r2SCAN+rVV10 run on Bi2AsSe in R-3m, (10-11) facet finished: work function = 4.35 eV
HSE06 run on MAX-phase Mo2GaC finished: calculated band-gap energy = 0.00 eV [observed: band gap 0 eV (MAX phase, a metal, no gap)]
r²SCAN run on TiCrAs in P-62m, NM calculation finished: bulk modulus B = 190 GPa
the study of a defect (r2SCAN, against HSE06's band edges) run on Zn2WO4 in C2/c, Cu_Zn center finished: defect formation energy E_f (EF at midgap, most favorable chemical potentials) = 0.97 eV, defect formation energy E_f (most stable site, EF at mid-gap, growth conditions favoring the defect) = 0.97 eV
r2SCAN+rVV10 run on KWN2 in I-42d finished: E_f = -0.55 eV/atom
r2SCAN, against HSE06's band edges run on BiNbO4 in P-1, interstitial Ni finished: donor transition level below the conduction band minimum = 1.04 eV, depth ΔE of the deepest defect level from the closer of Ec and Ev = 1.55 eV
GW (G0W0@r2SCAN) run on ordered GaAs0.75P0.25 in P-43m, start: r²SCAN finished: calculated band-gap energy = 1.79 eV [observed: GaAs0.75P0.25 (alloy, F-43m): band gap 1.72 eV (film, photoluminescence)]
r²SCAN run on LaScNiP2 in P-3m1 finished: calculated band-gap energy = 0.00 eV
r2SCAN+U run on Ho8Cr7SbO32 in I222 (remark: 4f moments left out) finished: net magnetization = 0.15 μ_B/atom
HSE06, on the structure from r2SCAN+U, of the electrons alone, at long wavelengths run on CaMn(CO3)2 in R-3 finished: refractive index n (HSE06) = 1.666, birefringence Δn calculated with HSE06 = 0.189 [observed: refractive index 1.741 (single crystal, at 589 nm, in the basal plane), size of the birefringence 0.19 (kutnahorite, at 589 nm)]
the study of doping limits (r2SCAN, against HSE06's band edges) run on MgSc2Te4 in C2/m finished: p-type doping limit above the VBM = 0.18 eV, n-type doping limit below the conduction band minimum = 0.13 eV
r2SCAN+rVV10 run on Ga2SnTe in I-42d, (102) surface finished: surface energy = 0.65 J/m^2